## Rh2I5Br (Cm)
DD-r2SCANH+SOC results
calculated band gap Eg: 1.78 eV

## SrNbNO2 (P4/mmm, #123)
MVS results
calculated band gap Eg: 0.29 eV
observed: SrNbNO2 (alloy, I4/mcm): band gap 1.9 eV (optical absorption edge)